## LiLa2AuO2Se2 in P-4m2
DFT (PBEsol) results
remark: doubtful
relative permittivity ε_r (electronic contribution, averaged over directions): 7.897
orientationally averaged refractive index in the long-wavelength limit: 2.810

## Pb4CdSTe4 in R3m
DFT (PBEsol) results
remark: doubtful
relative permittivity ε_r (electronic contribution, averaged over directions): 25.91
orientationally averaged refractive index in the long-wavelength limit: 5.090

## InGa2P3 in Cmc21, +2.4% biaxial strain in the (100) plane, other dimensions held
DFT (PBEsol) results
remark: doubtful
relative permittivity ε_r (electronic contribution, averaged over directions): 11.14
orientationally averaged refractive index in the long-wavelength limit: 3.338

## InAlP2 in R3m, +2% biaxial strain in the (11-20) plane
r2SCAN+D4 results
relative permittivity ε_r (electronic contribution, averaged over directions): 8.467
orientationally averaged refractive index in the long-wavelength limit: 2.910
experimental value: InAlP2 (alloy, F-43m): refractive index = 2.9251 (film, at 1735.21 nm, spectroscopic ellipsometry at 1.735 µm)

## Cs2PoI6 in I4/m, +4.5% biaxial strain in the (001) plane, other dimensions held
DFT (PBEsol) results
relative permittivity ε_r (electronic contribution, averaged over directions): 4.709
orientationally averaged refractive index in the long-wavelength limit: 2.170
birefringence (n_e − n_o): 0.012

## CaPS3 in R-3
SG4 results
relative permittivity ε_r (electronic contribution, averaged over directions): 4.652
orientationally averaged refractive index in the long-wavelength limit: 2.157
birefringence (n_e − n_o): -0.319

## Sr2ZnWO6 in I4/m
DFT (PBEsol) results
relative permittivity ε_r (electronic contribution, averaged over directions): 4.845
orientationally averaged refractive index in the long-wavelength limit: 2.201
birefringence (n_e − n_o): 0.010
lowest zone-center optical phonon frequency (negative if imaginary): -28.48 1/cm

## La3NOSe2 in C2/m
DFT (PBEsol) results
relative permittivity ε_r (electronic contribution, averaged over directions): 7.196
orientationally averaged refractive index in the long-wavelength limit: 2.683